Calculated properties

- trigonal WReS$_3$Te in #156, shear strain of +1.12% between the [0001] and [1$\bar{1}$00] directions: HISS calculated electronic band gap 0.00 eV
- rhombohedral Na$_2$Li$_2$CaP$_2$ in #166: hybrid DFT (HSE06) calculated electronic band gap 1.94 eV
- InAl2NSb2 in Cm, on the lattice of InGa2NSb2: DFT (r2SCAN) calculated electronic band gap 0.00 eV
- cubic In$_3$Au$_4$Sn in #229: DFT-PBEsol calculated electronic band gap 0.00 eV
- MgAl2O4 spinel in Fd-3m, -4.5% uniaxial strain along [111]: DFT-PBEsol calculated electronic band gap 5.11 eV
- Zr2TaSi2 in P4/mbm: hybrid DFT (HSE06) calculated electronic band gap 0.00 eV
- tetragonal scandium orthotantalate in #109: hybrid DFT (HSE06) calculated electronic band gap 4.84 eV
- tetragonal Pb$_6$ZnSe$_7$ in #139: DFT (r2SCAN) calculated electronic band gap 0.94 eV
- trigonal copper germanium sulphide in #157: HISS calculated electronic band gap 0.00 eV [lab value: Cu2GeS3 (Cc): band gap 1.59 eV (exciton photoluminescence)]
- rhombohedral Ca$_2$CdTeO$_6$ in #146: hybrid DFT (HSE06) calculated electronic band gap 3.74 eV [lab value: Ca2CdTeO6 (P21/c): band gap 3.9 eV (powder, diffuse reflectance)]
- In4AlAsBi4 in R3m, on the lattice of In4AlAsSb4: hybrid DFT (HSE06) calculated electronic band gap 0.00 eV
- tetragonal Mg$_4$SnSb in #123: HISS+SOC calculated electronic band gap 0.00 eV